Simulation summary

Within PBEsol, HfNi2Si2 [I4/mmm, #139] (biaxial ε∥ = +1%, (001) plane) is found to have an out-of-plane strain ε⊥ for the (001) orientation of -1.064 %. Within AM05, ruthenium [Fm-3m, #225] is found to have a density of electronic states g(E) within roughly 0.4 eV on either side of the Fermi level of 1.111 states/eV per atom. Sc3GaO6 [R3] was studied in mBJ, where its theoretical Eg^dir equals 5.648 eV. Within PET-MAD-S 1.6 (machine-learned potential), ScGa2AlN4 [Pm] (remark: without LO-TO splitting) is found to have a highest phonon wavenumber at q = 0 (without LO–TO splitting) of 729 1/cm. Within LDA, ScSbSe2Te [R3m, #160] (remark: without LO-TO splitting) is found to have a highest phonon wavenumber at q = 0 (without LO–TO splitting) of 262 1/cm. Within PBE, HfWO5 [Pmn21, #31] (using the TiWO5 cell parameters) is found to have a theoretical band gap Eg of 0.97 eV. Within LDA, In2GaAlS6 [R3, #146] is found to have a theoretical Eg^dir of 0.600 eV. As measured, InP (F-43m) has a density of 4.81 g/cm³ and a = 5.869 Å (cubic). Within PBE, zinc-blende InP [F-43m] is found to have a density ρ of 4.580 g/cm^3, a mean nearest-neighbour distance of 2.580 Å, a unit-cell edge length a of 5.958 Å and a mean distance d_avg of the 4 nearest atoms from the In site of 2.580 Å. Within PBE+D3(BJ), SnPt2S6 [P-3m1, #164] is found to have a volume of 19.1 Å³ per atom. Within PBEsol, MgCd3Mn4O8 [P3m1, #156] (remark: not the ground state) is found to have a volume of 14.0 Å³ per atom. L12 LaPd3 [Pm-3m, #221] (biaxial ε∥ = -1%, (001) plane) was studied in PET-MAD-S 1.6 (machine-learned potential), where its softest optical mode frequency at q = 0 (negative if unstable) equals 93.27 1/cm. MoSi2-type Au2Al [I4/mmm, #139] was studied in PET-OMat-S (machine-learned potential), where its volume equals 16.7 Å³ per atom. Within PBE, In3AlPAs3 [Pm, #6] (remark: without LO-TO splitting) is found to have a highest phonon wavenumber at q = 0 (without LO–TO splitting) of 383 1/cm. Within SevenNet-l3i5 (machine-learned potential), iron monoantimonide [Cmcm, #63] (biaxial ε∥ = -0.8%, (001) plane) is found to have a volume of 17.3 Å³ per atom. Within r²SCAN, PAs [R3m] is found to have a density of electronic states g(E) within roughly 0.2 eV on either side of the Fermi level of 0.090 states/eV per atom. Experimentally, Ti (P63/mmc) has a Poisson's ratio of 0.321 (293 K), a longitudinal speed of sound of 6130 m/s (293 K), a transverse speed of sound of 3.11 km/s (polycrystal, 293 K) and a Debye temperature of 420 K (compiled low-temperature limit). Within r²SCAN, Ti [Fm-3m] is found to have an elastic tensor component C44 of 66.08 GPa, a Hill-averaged Poisson ratio of 0.343, a longitudinal sound velocity vl (polycrystalline) of 5.975 km s⁻¹, a vt (polycrystal) of 2.919 km s⁻¹ and a θD from the mean sound velocity of 376.9 K. Within SevenNet-0 (machine-learned potential), NiMo2 [Fm-3m, #225] is found to have a volume of 16.0 Å³ per atom. Within rev-vdW-DF2, WPtTe4 [P-6m2] (at 4 GPa) is found to have a density of electronic states g(E) within roughly 0.2 eV on either side of the Fermi level of 0.365 states/eV per atom. SnSi2Ge3 [Cc] was studied in GFN1-xTB (tight binding), where its volume equals 24.4 Å³ per atom. Tl2MnGe2O6 [Fdd2, #43] was studied in PBE+U, where its net spin moment equals 0.46 μB/atom. Li2TaNbO6 [Amm2, #38] (biaxial ε∥ = +3%, (100) plane) was studied in GW (G₀W₀@PBEsol), where its theoretical Eg^dir equals 5.827 eV. CoCuSn2 [P-3m1, #164] (biaxial ε∥ = -1.5%, (11-20) plane) was studied in PET-MAD-S 1.6 (machine-learned potential), where its E_strained − E_unstrained equals 3.413 meV/atom and its mean in-plane stress (negative in compression) equals -2.057 GPa. Experiment gives unstrained GeO2 (rutile, P42/mnm) a highest zone-centre phonon of 870 cm⁻¹ (single crystal, B2g, Raman). Within PET-OMat-S (machine-learned potential), tetragonal germanium dioxide (+1.5% strain along [110], no Poisson relaxation) (remark: without LO-TO splitting) is found to have a highest phonon wavenumber at q = 0 (without LO–TO splitting) of 765 1/cm. Within PW91, NaCl-type tin arsenide is found to have an average electron speed at the Fermi level of 13.81 10⁵ m/s.